compound  symmetry  system  theory  remark  result  lab value
LaYO₃  P2₁/m  -  DFT-PBE  -  lattice constant a 5.986 Å; lattice constant b 3.787 Å; lattice constant c 6.690 Å; density 6.040 g/cm³; mean distance to the nearest neighbour 2.295 Å; β of the conventional cell 90.88 °  -
CdCl2-type NiCl2  R-3m  -  vdW-DF-C09  -  volume 18.7 Å³ per atom  volume 20.31 Å³/atom (diffraction)
GeBiSb₃S₇  P3m1  -  DFT (LDA)  -  mean electron mass 0.20 electron masses  -
Rb2ClBr  P4mm  -  DFT (LDA)  -  volume 28.6 Å³ per atom  -
LaRu₃Pb₂  P6/mmm  at 6 GPa  DFT-PBEsol  -  density of states within about 0.2 eV of the Fermi level 1.121 states/eV per atom; spin polarisation near the Fermi level -9.91 %; largest spin moment on one atom 0.160 μB  -
Al2AsSb  P-4m2  +2% uniaxial strain along [110], other dimensions held  DFT-PBEsol  -  energy relative to the unstrained cell 2.942 meV/atom; uniaxial stress, positive in tension 1.823 GPa  -
ordered Ga₀.₁₂₅Al₀.₈₇₅N  P3m1  -  DFT-PBE  -  lattice constant a 3.139 Å; lattice constant c 20.19 Å; density 3.571 g/cm³; mean distance to the nearest neighbour 1.909 Å; shortest distance from Al to its first shell of neighbours 1.904 Å; longest distance from Al to its first shell of neighbours 1.913 Å  -
BaHfTi₂O₇  Imma  -  DFT-r2SCAN  doubtful  mean electron mass 0.96 electron masses  -
Ag₃AsO₃  R3c  +1% biaxial strain in the (0001) plane  AM05  -  computed band gap 1.99 eV  -
In₂AlGaO₆  R3  -  DFT-PBE  doubtful  hole mass (harmonic mean over directions) 1.637 m_e  -
Zn5S2Se2Te  R3m  +0.8% biaxial strain in the (0001) plane  Stillinger-Weber (force field)  -  volume 23.1 Å³ per atom  -
ScPb₂TaO₆  Pmm2  -  DFT-r2SCAN  -  volume 13.8 Å³ per atom  -
rock-salt SrO  -  -1% uniaxial strain along [001]  rigid-ion Morse (force field)  -  energy relative to the unstrained cell 0.909 meV/atom; uniaxial stress, positive in tension -1.745 GPa  -
ordered HgS₀.₈Se₀.₂  R3m  -  PBEsol+U  -  computed band gap 0.00 eV  -
ordered Zr₀.₄Ti₀.₆N  I4/mmm  -1.5% biaxial strain in the (001) plane  DFT-PBEsol  -  strain normal to the (001) plane 0.650 %  -
WS3  Pm-3m  +1.2% biaxial strain in the (111) plane  optB88-vdW  -  energy relative to the unstrained cell 2.355 meV/atom; mean in-plane stress, positive in tension 1.275 GPa  -
B2 YAu  Pm-3m  -  DFT-PBE  -  bulk modulus 85 GPa  -
WMo3Se8  Imm2  -  GFN1-xTB (tight binding)  doubtful  hole mass (harmonic mean over directions) 1.311 m_e  -
BiSbS3  C2/m  -  rVV10  -  energy of formation -0.38 eV per atom  -
Ti6AlSiC4  P-6m2  +2% uniaxial strain along [1-100]  PET-OMat-S (machine-learned potential)  -  energy relative to the unstrained cell 4.287 meV/atom; uniaxial stress, positive in tension 5.500 GPa  -
Ba2FeGaF9  P21  -  DFT-r2SCAN  -  largest spin moment on one atom 3.680 μB  -
Sr₂TiZrO₆  P4/mmm  at 6 GPa  PET-OMAD-S (machine-learned potential)  -  volume 12.5 Å³ per atom  -
AgMnTlO3  Pnma  -  PBE+U  -  energy of formation -1.12 eV per atom  -
CuInGeSe₄  I4̄  +1% biaxial strain in the (001) plane  DFT-PBEsol  -  computed band gap 0.64 eV  unstrained CuInGeSe4 (tetragonal): band gap 1.26 eV